DFT results

compound  space group  system  theory  remark  result  measured
HfFeIrAl  F-43m  -  PBEsol+DMFT  -  largest long-lived d-shell local moment in the paramagnetic state 0.097 μ_B; maximum instantaneous local moment of a d shell 1.617 μ_B  -
Ga4TeSeS2  P3m1  2 + 2 superlattice  r2SCAN+D3(BJ)  -  volume per atom 24 Å³ per atom  -
hexagonal gadolinium oxide  -  -  TASK  -  largest local magnetic moment (spin contribution) 6.746 μ_B  -
HfScRu  No. 47  1 + 1 superlattice  DFT (r2SCAN)  -  average DOS within approximately ±0.4 eV of the Fermi level 0.756 states/eV per atom  -
HfZrAl  Amm2  1 + 1 superlattice  DFT (r2SCAN)  -  formation enthalpy -0.3 eV per atom  -
Nb2Ru4TiAl  No. 123  2 + 2 superlattice  DFT-PBEsol  -  volume per atom 15 Å³ per atom  -
ordered PbSe0.5S0.5  No. 123  3 + 3 superlattice  DFT-PBEsol  -  Hill-averaged Poisson ratio 0.273; longitudinal acoustic velocity (polycrystalline average) 3.480 km s⁻¹; polycrystalline transverse sound velocity 1.943 km s⁻¹; elastic-constant Debye temperature TD 214.7 K  -
VSeS  No. 164  2 + 2 superlattice  rev-vdW-DF2  -  volume per atom 18 Å³ per atom  -
orthorhombic VIr  -  -  DFT-PBEsol  -  volume per atom 13 Å³ per atom  volume = 13.67 Å³/atom (diffraction)
ordered Hg0.5Cd0.5S  No. 8  -  DFT (r2SCAN)  -  hole effective mass mh* harmonically averaged over directions 0.195 m_0  -
Nb2PN  P63/mmc  -  rSCAN  -  average DOS within approximately ±0.4 eV of the Fermi level 0.527 states/eV per atom  -
Fe3CoAl2In2  P4mm  2 + 2 superlattice  TM  -  net magnetization 0.6 μB per atom  -
RhPt2AlGa  No. 65  1 + 1 superlattice  hybrid DFT (HSE06)  doubtful: it includes the strain energy of another functional's geometry  formation enthalpy -0.9 eV per atom  -
LiScS2  No. 156  -  hybrid DFT (HSE06)  -  median optical transition energy 6.423 eV  -
HfZrCu2Sn4  No. 99  -  DFT-PBEsol  -  average DOS within approximately ±0.4 eV of the Fermi level 0.426 states/eV per atom  -
La2Lu2Ge2O  No. 139  -  HSE12s  -  calculated bandgap 0.0 eV  -
CdSiAsP  No. 81  2 + 2 superlattice  SevenNet-l3i5+D3(BJ) (machine-learned potential)  -  shear modulus (VRH average) 22.49 GPa; VRH-averaged elastic modulus E 60.83 GPa; Hill-averaged Poisson ratio 0.352; longitudinal acoustic velocity (polycrystalline average) 4.639 km s⁻¹; polycrystalline transverse sound velocity 2.216 km s⁻¹; elastic-constant Debye temperature TD 263.5 K  -
MnNi5  No. 38  -  DFT (r2SCAN)  -  density ρ 8.744 g/cm3; nearest-neighbor distance averaged over all atoms 2.459 Å; unit-cell edge length a 4.046 Å; unit cell dimension b 2.544 Å; lattice constant c 12.86 Å; average bond length from Ni to its 12 closest atoms 2.496 Å  -
SrAlBi2  No. 123  -  hybrid DFT (HSE06)  -  average DOS within approximately ±0.4 eV of the Fermi level 0.354 states/eV per atom  -
Hf4Au2AlIn  No. 129  2 + 2 superlattice  SOGGA  -  volume per atom 19 Å³ per atom  -
ordered TaAs0.5P0.5  No. 25  2 + 2 superlattice  TASK  -  calculated bandgap 0.0 eV  -
BaCaSeTe  No. 11  -  DFT-PBEsol  -  formation enthalpy -1.9 eV per atom  -
VPd2  No. 71  -  DFT (LDA)  -  average DOS within approximately ±0.4 eV of the Fermi level 0.803 states/eV per atom  -
TaRhAu  No. 107  -  DFT-PBEsol  -  average DOS within approximately ±0.4 eV of the Fermi level 0.550 states/eV per atom  -